DFT results

DFT (r2SCAN) gives 4H hexagonal Ag (+2% uniaxial strain along [11-20]) a lattice constant a of 2.879 Å, a lattice constant c of 9.538 Å, a density of 10.30 g/cm³, a mean distance to the nearest neighbour of 2.879 Å, a shortest distance from Ag to its first shell of neighbours of 2.879 Å and a longest distance from Ag to its first shell of neighbours of 2.949 Å. When unstrained Ag (P63/mmc) is measured, a = 2.886, c = 10 Å (diffraction). When unstrained Ag (cubic close-packed, Fm-3m) is measured, the density is 10.5 g/cm³.